Computed values

Rb2CuCl4 (Cmce) by DFT (PBE) → average volume per atom 30.2 Å^3/atom [measured: volume 28.70 Å³/atom (diffraction)]
TlSnS2 (P-3m1) by DFT (PBEsol) → logarithmic average phonon frequency ω_log 9.7 meV, λL (clean limit) 77 nm, ξ0 (clean limit) 29 nm, relative width of the superconducting gap distribution on the Fermi surface 31 %, twice the first moment of the Eliashberg function α²F(ω) 216 meV²
Na2CdH4 (Pbam) by DFT (r2SCAN) → formation energy per atom -0.08 eV/atom
Sc2O2S (P-3m1) by DFT (r2SCAN) → crystal density 3.79 g/cm3, energy above the convex hull of competing phases 7 meV/atom
NaCa3VN4 (P-1) by DFT (PBE) → crystal density 3.01 g/cm3, energy above the convex hull of competing phases 0 meV/atom, cohesive energy per atom 4.67 eV/atom
Li3SbO4 (C2/m) by DFT (r2SCAN) → magnetic moment 0.00 Bohr magnetons per atom
CdIn2Te4 (I-42m) by HSEsol → magnetic moment 0.00 Bohr magnetons per atom
K2C7N10 (P1) by hybrid DFT (HSE06) → theoretical lowest direct bandgap 2.88 eV
zircon-type NdCrO4 by r2SCAN+U → formation energy per atom -2.75 eV/atom
B2 NiGa (Pm-3m) by the RPA on formation and cohesion (on PBEsol's orbitals) → ACFDT-RPA formation energy -0.37 eV/atom [measured: formation enthalpy -91 kJ/mol (B2)]
Na2Mn(SO4)F2 (C2/c), element: Na, temperature: 600, vacancies: 2 by PET-OMat, by classical dynamics → log₁₀ Na-ion conductivity (or upper bound) at 600 K with 2% Na vacancies from MD with a universal interatomic potential -0.77 S/cm, activation energy for Na diffusion with 2% Na vacancies from MD with a universal potential 0.24 eV
LiCu3TiS4 (P-43m) by DFT (PBE) → average volume per atom 18.6 Å^3/atom
K2LiFeH6 (Fm-3m) by DFT (r2SCAN) → average volume per atom 11.4 Å^3/atom
Mg2H(BH4)3 (R32) by PBEsol, harmonic → lowest Γ-point optical phonon frequency (PBEsol, negative if imaginary) -22 cm-1, highest Γ-point phonon frequency without LO-TO splitting (PBEsol) 2402 cm-1, lowest phonon frequency at cell-doubling q-points (PBEsol, negative if imaginary) -25 cm-1, maximum lattice vibrational frequency at the PBEsol level 2405 cm-1
Li2GeO3 (Cmc21) by DFT (r2SCAN) → crystal density 3.53 g/cm3, energy above the convex hull of competing phases 5 meV/atom, cohesive energy per atom 4.72 eV/atom [measured: density 3.5 g/cm³ (single crystal, 293 K, ultrasonic velocity)]
Cu2TiO3 (P21/m) by hybrid DFT (HSE06) → average volume per atom 12.9 Å^3/atom
KCdCl3 (R-3) by hybrid DFT (HSE06) → theoretical energy band gap 5.31 eV
Hf7O8N4 (P1), compare: mixture by PBE against the same mixture → PBE energy relative to the mixture of competing phases 33 meV/atom
Ni6B5 (C2) by DFT (r2SCAN) → magnetic moment 0.00 Bohr magnetons per atom
Gd2IrTl2 (Pn-3m) by DFT (r2SCAN) → bulk modulus B0 71 GPa
KFeO2 (R32) by r2SCAN+U → formation energy per atom -1.66 eV/atom [measured: KFeO2 (Pbca): formation enthalpy -691 kJ/mol, or -1.79 eV/atom (298 K, thermochemical tables)]
SrSnN2 (Pna21) by DFT (r2SCAN) → formation energy per atom -0.48 eV/atom
HgMoF3 (Pm-3m) by DFT (PBE) → magnetic moment 0.00 Bohr magnetons per atom
double perovskite Ba2MnWO6 (Fm-3m) by DFT (PBE) → maximum local magnetic moment 4.08 μB, volume magnetization μ0M 0.00 T, energy by which FM order is favored over the best competing order -26 meV per magnetic atom [measured: ordered moment 4.5 μB (cubic double perovskite, for Mn, 2 K, neutron powder diffraction)]
RaPr2W2O10 (Ccce) by DFT (r2SCAN) → bulk modulus B0 88 GPa
Rh2NbSb (I4/mmm) by DFT (r2SCAN) → average volume per atom 16.2 Å^3/atom
PtSnS (Pca21) by vdW-DF3-opt2 → formation energy per atom -0.62 eV/atom
BaBr2F8 (I422) by DFT (PBEsol) → average volume per atom 19.1 Å^3/atom
CeCoSiH (P4/nmm) by DFT (r2SCAN) → magnetic moment 0.01 Bohr magnetons per atom
chalcopyrite ZnSnP2 by an optimally tuned hybrid (PBE-based) → tuned percentage of short-range HF exchange 21.7 %, mean-square spread of the Wannier orbital chosen for optimal tuning 3.04 Å²
L10-ordered FeAu by DFT (r2SCAN) → self-consistent magnetic hardness factor κ at the r2SCAN level 0.00, (BH)max upper limit (r2SCAN, self-consistent) 0 kJ/m³, magnetization μ_0M (r2SCAN) 1.21 T
Mn2Os (Cmcm) by DFT (r2SCAN) → formation energy per atom -0.01 eV/atom